monoclinic CoNiF6 (space group P2_1/c, #14), transition: Curie / r²SCAN+U fit to orders, mean field / T_C^MFA (total-energy mapping): 183 K
AcCoH6 (space group R-3m) / HSE06 / computed band-gap energy: 3.6 eV
orthorhombic Ba3K2S6 (space group Pmm2, #25) / r²SCAN+rVV10 / cell volume per atom: 30 Å³/atom
cubic InCo4BaO7 (space group F-43m, #216) / r²SCAN+U / theoretical density: 5.83 g/cm^3 / electronic density of states at the Fermi level N(E_F): 0.62 per eV per atom
GdRhF6 (space group R-3) / r²SCAN+rVV10 / computed direct gap E_g^dir: 2.63 eV
monoclinic ErB3O6 (space group P2_1, #4) / PBE / enthalpy of formation: -2.7 eV/atom
triclinic Fe2Na3O5 (space group P1, #1) / r2SCAN / cell volume per atom: 13 Å³/atom
monoclinic Li4Ca2O7B2 (space group C2/m, #12) / r2SCAN / net magnetic moment μ: 0.0 μB per atom
tetragonal potassium ferrite (space group I-42d, #122) / r²SCAN+U+rVV10 / enthalpy of formation: -1.8 eV/atom [lab value: KFeO2 (Pbca): formation enthalpy -691 kJ/mol (298 K, thermochemical tables)]
monoclinic sodium aluminum sulfate (space group C2/m, #12) / r2SCAN / cell volume per atom: 12 Å³/atom
TbCuGe (space group P63mc) / r2SCAN / theoretical density: 8.56 g/cm^3 / signed distance to the hull of all other phases (positive above): -60 meV per atom / electronic density of states at the Fermi level N(E_F): 0.21 per eV per atom
rhombohedral CdCaSe2 (space group R-3m, #166) / r²SCANh / net magnetic moment μ: 0.0 μB per atom
orthorhombic NiTaB (space group Pnma, #62) / PBE / shear modulus: 171.3 GPa / Young's modulus E: 425 GPa
Si2BON3 (space group Pmn21) / r2SCAN / enthalpy of formation: -1.6 eV/atom
monoclinic Cr2AsP3 (space group C2/m, #12) / r2SCAN / net magnetic moment μ: 0.0 μB per atom
Cu2NiO3 (space group Pmmn) / r2SCAN / site magnetic moment (max.): 1.58 μB / magnetic polarization J: 0.00 T / ferromagnetic stabilization energy relative to the lowest competing magnetic order: -102.5 meV per magnetic atom
Sr3Ta5O15 (space group P4/mmm), compare: mixture / PBE against the same mixture / E(compound) − E(competing-phase mixture) in DFT-PBE: 22 meV per atom
monoclinic Mn2Cd3O5 (space group C2/m, #12), transition: Néel / r²SCAN+U fit to orders / paramagnetic Curie temperature θ_p by total-energy mapping of magnetic orders: -79 K
orthorhombic GaFe3O6 (space group Ima2, #46) / r²SCAN+U / net magnetic moment μ: 1.0 μB per atom
orthorhombic CaVO3 (space group Pnma) / r²SCAN+U / site magnetic moment (max.): 0.75 μB / magnetic polarization J: 0.00 T / ferromagnetic stabilization energy relative to the lowest competing magnetic order: -35 meV per magnetic atom
α-ThSi2-type LaGe2 (space group I41/amd) / r2SCAN / theoretical density: 6.52 g/cm^3 / signed distance to the hull of all other phases (positive above): 13 meV per atom / cohesive energy per atom: 4.64 eV/atom / electronic density of states at the Fermi level N(E_F): 0.39 per eV per atom [lab value: density 7.059 g/cm³ (α-ThSi2 type, pycnometric)]
LiCl·H2O (space group Cmcm) / r²SCAN+rVV10 / cell volume per atom: 11 Å³/atom [lab value: volume 11.26 Å³/atom (173 K, diffraction)]
AcBC2N2 (space group C2/c) / PBEsol / cell volume per atom: 14 Å³/atom
monoclinic NbNiN2 (space group C2/m, #12), double counting: fixed, kelvin: 600 / PBEsol+DMFT at 600 K with a fixed double counting / percentage of magnetic-ion-derived states at the poorer edge of the DMFT gap E_g, reported as 0 if E_g is zero or set by a wide band: 0.0 %